DFT results

crystal & symmetry & functional & volume [Å³ per atom] & observed \\
\hline
CuGeC & P3 & r2SCAN & 14.8 & - \\
CoZnPF & I4/mmm & r2SCAN+rVV10 & 12.9 & - \\
CaBe$_{5}$P$_{4}$ & P2/m & r2SCAN & 14.6 & - \\
NaCdAs & P-62m & r2SCAN & 22.2 & NaCdAs (Pnma): volume = 22.71 Å³/atom (diffraction) \\
ZnTa$_{2}$N$_{4}$ & P4$_{1}$2$_{1}$2 & r2SCAN & 11.9 & - \\
Ba$_{2}$Mn$_{2}$Zn$_{2}$As$_{2}$Te$_{3}$ & I-4m2 & HSE06 & 28.3 & - \\
Au2ScCrS4 & C2/c & r2SCAN & 20.9 & - \\
Ti$_{2}$CO$_{2}$ & Pmn2$_{1}$ & r2SCAN+rVV10 & 10.3 & - \\